DFT results

Experimentally, PdPtF6 (phase not stated) has a saturation moment per atom of 0.212 μB (4.2 K). DFT-r2SCAN gives PdPtF6 in P2_1/c a net magnetization of 0.2 μ_B/atom.
DFT-r2SCAN predicts that Rb2Ga(IO3)6 in R-3 has a net magnetization of 0.0 μ_B/atom.
DFT-r2SCAN predicts that HfMn2Pt8 in C2/m has a net magnetization of 0.0 μ_B/atom.
As measured, Co2FeGe (Fm-3m) has a saturation moment per atom of 1.42 μB (polycrystal, saturation magnetisation at 5 K). DFT-r2SCAN gives Co2FeGe in P4/mmm a net magnetization of 1.5 μ_B/atom.
DFT-r2SCAN gives Ba2Pt3SbO12 in R-3m a net magnetization of 0.2 μ_B/atom.
DFT-r2SCAN predicts that CrNi5Sb in P4/mmm has a net magnetization of 0.4 μ_B/atom.
r2SCAN+U predicts that FeNbF6 in P-1 has a net magnetization of 0.4 μ_B/atom.
r2SCAN+rVV10 gives NpSb in P4/mmm a net magnetization of 2.2 μ_B/atom.
DFT-r2SCAN gives BaFe2Ga3 in Cmcm a net magnetization of 0.0 μ_B/atom.
r2SCAN+rVV10 predicts that LiUI4Br2 in C2/m has a net magnetization of 0.0 μ_B/atom.
r2SCAN+rVV10 gives ordered K1.5Li0.5PaS3 in C2/m a net magnetization of 0.0 μ_B/atom.
DFT-r2SCAN predicts that VCrPt14 in P4/mmm has a net magnetization of 0.0 μ_B/atom.
r2SCAN+U+rVV10 predicts that CrOBr in Pmmn has a net magnetization of 1.0 μ_B/atom.
DFT-r2SCAN gives K2PdF8 in C2/m a net magnetization of 0.0 μ_B/atom.
DFT-r2SCAN predicts that Ba2AgRuO6 in Pmmn has a net magnetization of 0.0 μ_B/atom.
DFT-r2SCAN gives Ti2CoRh in P4/mmm a net magnetization of 0.4 μ_B/atom.
r2SCAN+U gives Rb2NaMoF6 in Fm-3m a net magnetization of 0.3 μ_B/atom.
r2SCAN+U predicts that Rb2KFeF6 in Fm-3m has a net magnetization of 0.5 μ_B/atom.
DFT-r2SCAN predicts that Sr4Mg in I4/mmm has a net magnetization of 0.1 μ_B/atom.
r2SCAN+rVV10 predicts that Am3AsSe2 in Immm has a net magnetization of 3.3 μ_B/atom.
DFT-r2SCAN gives Li3Mg2US6 in C2/m a net magnetization of 0.0 μ_B/atom.
r2SCAN+U+rVV10 gives Cs2CdMnBr6 in R-3m a net magnetization of 0.0 μ_B/atom.
DFT-r2SCAN predicts that ScCo3GeC in P6/mmm has a net magnetization of 0.0 μ_B/atom.
DFT-r2SCAN gives Li4FeSbPo2O12 in P1 a net magnetization of 0.0 μ_B/atom.
r2SCAN+U+rVV10 predicts that RbCdCo2Br8 in R-3 has a net magnetization of 0.0 μ_B/atom.
DFT-r2SCAN predicts that Na2MnIr2S6 in C2/m has a net magnetization of 0.0 μ_B/atom.
r2SCAN+rVV10 predicts that C16H28CuN4O14 in P-1 has a net magnetization of 0.0 μ_B/atom.
DFT-r2SCAN predicts that TaCrB4 in Immm has a net magnetization of 0.0 μ_B/atom.
r2SCAN+U+rVV10 gives NiTc2O8 in P-3m1 a net magnetization of 0.2 μ_B/atom.
DFT-r2SCAN gives Mg5ZrAu4 in P4/mmm a net magnetization of 0.0 μ_B/atom.
r2SCAN+U gives CeEu2TaO6 in P21/c a net magnetization of 1.5 μ_B/atom.
r2SCAN+rVV10 predicts that PdSc7Br12 in R-3 has a net magnetization of 0.1 μ_B/atom.